DFT results

At the r2SCAN level, yttrium palladium boride (YPd₃B₂) (P6/mmm) shows a computed band-gap energy of 0.00 eV.
At the r2SCAN level, TiVN3 (Cc) shows a computed band-gap energy of 1.56 eV.
According to r2SCAN, niobium vanadium sulfide (Nb₅V₄S) (Amm2) has a computed band-gap energy of 0.00 eV.
At the DD-r²SCANH with spin-orbit coupling level, Ba(SCN)₂ (barium thiocyanate) (C2/m) shows a computed band-gap energy of 6.25 eV.
According to r²SCAN+rVV10, TiSe3 (Cmcm) has a computed band-gap energy of 0.11 eV.
At the GW (G₀W₀@r²SCAN) level, InZrS₃Cl (P2₁/m) (start: r²SCAN) shows a computed band-gap energy of 2.42 eV.
According to DD-RSH-CAM with spin-orbit coupling, mercury aluminum sulfide (HgAlS₂) (P-1) has a computed band-gap energy of 3.32 eV.
At the HSE06 level, α-bismuth niobate shows a computed band-gap energy of 4.43 eV. As measured, BiNbO4 (Pnna) has an optical gap of 3.08 eV (at an unstated temperature, by diffuse reflectance, on a polycrystal).
At the an optimally tuned hybrid with spin-orbit coupling level, CaGeS₂ (P2₁/m) shows a computed band-gap energy of 2.05 eV.
According to HSE06, Na2Te2 (Pbam) has a computed band-gap energy of 0.71 eV.
According to HSE06, lanthanum copper selenide (LaCuSe₂) (P2₁/c) has a computed band-gap energy of 1.72 eV.
According to r²SCAN+rVV10, cesium nickel bromide (Cs₂NiBr₆) (Fm-3m) has a computed band-gap energy of 0.30 eV.
According to r2SCAN, zirconium copper antimonide (Zr₃Cu₃Sb₄) (I-43d) has a computed band-gap energy of 0.00 eV.
According to HSE06, RuSbAs (Pmn2₁) has a computed band-gap energy of 0.77 eV.
According to HSE06, Na2CoInH6 (Fm-3m) has a computed band-gap energy of 0.56 eV.
At the HSE06 level, lithium indium selenide (LiInSe) (Aem2) shows a computed band-gap energy of 0.78 eV.
According to HSE06, Rb₂B₄O₇ (rubidium tetraborate) (Fdd2) has a computed band-gap energy of 4.82 eV.
At the HSE06+D3 level, 1T-platinum diselenide (P-3m1) shows a computed band-gap energy of 0.00 eV. Measurements on PtSe2 (1T, P-3m1) find a band gap of 0.62 eV (film, bilayer, scanning tunneling spectroscopy).
According to r2SCAN, tungsten nickel phosphide (W₃NiP₄) (R3m) has a computed band-gap energy of 0.00 eV.
According to r²SCAN+D4, Li₂BiO₂(OH) (Pm) has a computed band-gap energy of 1.75 eV.
According to evGW0, NaGaO₂ (sodium gallate) (I-42d) has a computed band-gap energy of 5.98 eV.
According to r2SCAN, tetragonal SrZrO3 (I4/mcm) has a computed band-gap energy of 4.23 eV.
According to HSE06, calcium cadmium antimonide (Ca₂CdSb₂) (Cmc2₁) has a computed band-gap energy of 0.96 eV.
At the r2SCAN level, bismuth rhodium sulfide (BiRhS) (Pca2₁) shows a computed band-gap energy of 0.48 eV.
At the HSE06 level, K₂TeS₂ (Imm2) shows a computed band-gap energy of 1.66 eV.
According to DD-RSH-CAM with spin-orbit coupling, BAsO₃ (Cc) has a computed band-gap energy of 7.96 eV.
According to r²SCAN+D4, PSBr (Pbcm) has a computed band-gap energy of 2.35 eV.
At the HSE06 level, MgZn2O3 (Cmc21) shows a computed band-gap energy of 3.41 eV. Experimentally, MgZn2O3 (alloy, P63mc) has a band gap of 3.99 eV (film, optical transmission).
According to r²SCAN+rVV10, palladium gold thallium selenide (Pd₃AuTl₂Se) (P4/nmm) has a computed band-gap energy of 0.00 eV.
According to r2SCAN, magnesium scandium oxide (MgSc₂O₄) (Fd-3m) has a computed band-gap energy of 4.46 eV.
According to HSE06, chalcopyrite silver gallium selenide has a computed band-gap energy of 1.39 eV. Experimentally, it has a band gap of 1.82 eV (chalcopyrite).
According to r2SCAN, barium hafnium chloride (BaHfCl₆) (R-3) has a computed band-gap energy of 4.58 eV.